1. YAgTe2O8 (I-4): HSE06 hybrid DFT calculated largest eigenvalue gap in the neighborhood of the Fermi level 2.346 eV, calculated energy gap between occupied and unoccupied states 2.346 eV
2. GaAl₃As₄ (P3m1): SG4 calculated largest eigenvalue gap in the neighborhood of the Fermi level 1.076 eV, calculated energy gap between occupied and unoccupied states 1.076 eV [experiment: Ga0.25Al0.75As (alloy, F-43m): band gap 2.0 eV (300 K, indirect, Schottky barrier photoresponse)]
3. Hf₂ZrTiO₈ (Pm): AM05 calculated largest eigenvalue gap in the neighborhood of the Fermi level 2.248 eV, calculated energy gap between occupied and unoccupied states 2.248 eV
4. Ga2S2Se (I41md), neutral S vacancy, 40-atom cell: GW (G0W0 from r2SCAN) calculated largest eigenvalue gap in the neighborhood of the Fermi level 3.342 eV, calculated energy gap between occupied and unoccupied states 3.342 eV
5. KRhSe₂ (R-3m), potassium-site strontium, 1 in 7: AM05 calculated largest eigenvalue gap in the neighborhood of the Fermi level 0.600 eV, calculated energy gap between occupied and unoccupied states 0.000 eV
6. monoclinic WO₃ (P2₁/c): DFT (PBEsol) calculated largest eigenvalue gap in the neighborhood of the Fermi level 1.462 eV, calculated energy gap between occupied and unoccupied states 1.462 eV [experiment: band gap 2.7 eV]
7. LaCuHf2N4 (Cmcm), Y substituting for La, 1 in 6: r2SCAN50 calculated largest eigenvalue gap in the neighborhood of the Fermi level 3.269 eV, calculated energy gap between occupied and unoccupied states 3.269 eV
8. CsH (P-6m2), neutral missing cesium atom, 36-atom cell: MGGAC (remark: doubtful: the moment doesn't fit the electron count, so bands are partly filled on this k-mesh) calculated largest eigenvalue gap in the neighborhood of the Fermi level 3.782 eV, calculated energy gap between occupied and unoccupied states 0.000 eV [experiment: CsH (Fm-3m): band gap 4.4 eV (at zero pressure)]
9. Cs₂SeS₂ (Cmc2₁), neutral missing cesium atom (site 1 of 2), 40-atom cell: r2SCAN+rVV10 calculated largest eigenvalue gap in the neighborhood of the Fermi level 1.355 eV, calculated energy gap between occupied and unoccupied states 0.000 eV
10. Ba4GaTaO8 (Cmmm): r2SCAN+SOC calculated largest eigenvalue gap in the neighborhood of the Fermi level 3.777 eV, calculated energy gap between occupied and unoccupied states 3.777 eV
11. Ga3Al4P2As5 (R3m), Se substituting for As (site 1 of 5), 1 in 15: DFT (PBEsol) calculated largest eigenvalue gap in the neighborhood of the Fermi level 0.837 eV, calculated energy gap between occupied and unoccupied states 0.000 eV
12. CrMoF₆ (R-3): HSE06 hybrid DFT calculated largest eigenvalue gap in the neighborhood of the Fermi level 3.058 eV, calculated energy gap between occupied and unoccupied states 3.058 eV, maximum local spin moment 2.616 μB
13. GaAl₅Sb₆ (R3): DFT (PBEsol) calculated largest eigenvalue gap in the neighborhood of the Fermi level 0.725 eV, calculated energy gap between occupied and unoccupied states 0.725 eV
14. molybdenite (MoS₂) (P6₃/mmc): DD-RSH-CAM calculated largest eigenvalue gap in the neighborhood of the Fermi level 1.443 eV, calculated energy gap between occupied and unoccupied states 1.443 eV
15. RbAgO₂ (C2/c): HSE06 hybrid DFT calculated largest eigenvalue gap in the neighborhood of the Fermi level 2.966 eV, calculated energy gap between occupied and unoccupied states 2.966 eV
16. ZrGe2O6 (C2/c), Y substituting for Zr, 1 in 4: DFT (PBEsol) calculated largest eigenvalue gap in the neighborhood of the Fermi level 3.909 eV, calculated energy gap between occupied and unoccupied states 0.000 eV
17. zinc-blende ZnSe, zinc-site niobium, 1 in 16: DFT-LDA calculated largest eigenvalue gap in the neighborhood of the Fermi level 1.342 eV, calculated energy gap between occupied and unoccupied states 0.000 eV [experiment: undoped ZnSe (zincblende, F-43m): band gap 2.7 eV (298 K)]
18. MgHgI₂ (P6₃/mmc): HSE06 hybrid DFT calculated largest eigenvalue gap in the neighborhood of the Fermi level 3.581 eV, calculated energy gap between occupied and unoccupied states 3.581 eV
19. In₂Ga₃As₄Sb (I-4m2): HSE06 hybrid DFT calculated largest eigenvalue gap in the neighborhood of the Fermi level 0.425 eV, calculated energy gap between occupied and unoccupied states 0.425 eV
20. BaSrAg₂P₂ (P-3m1): HSE06 hybrid DFT calculated largest eigenvalue gap in the neighborhood of the Fermi level 0.739 eV, calculated energy gap between occupied and unoccupied states 0.739 eV
21. FeGa₃ (P4₂/mnm): PBE0 calculated largest eigenvalue gap in the neighborhood of the Fermi level 1.603 eV, calculated energy gap between occupied and unoccupied states 1.603 eV
22. Na2ZrTeO6 (R-3), V substituting for Zr, 1 in 4: DD-RSH-CAM (remark: doubtful) calculated largest eigenvalue gap in the neighborhood of the Fermi level 5.030 eV
23. AgMnO2 (C2/m): HSE06 hybrid DFT (remark: not the ground state) calculated largest eigenvalue gap in the neighborhood of the Fermi level 1.786 eV, calculated energy gap between occupied and unoccupied states 1.786 eV, maximum local spin moment 3.527 μB [experiment: band gap 1.43 eV (powder, indirect optical transition)]
24. Sn3O4 (P21/c), Sb substituting for Sn (3-fold site), 1 in 12: MS-PBEl calculated largest eigenvalue gap in the neighborhood of the Fermi level 0.985 eV, calculated energy gap between occupied and unoccupied states 0.000 eV [experiment: Sn3O4 (P21/c): band gap 2.61 eV (nanostructure, diffuse reflectance)]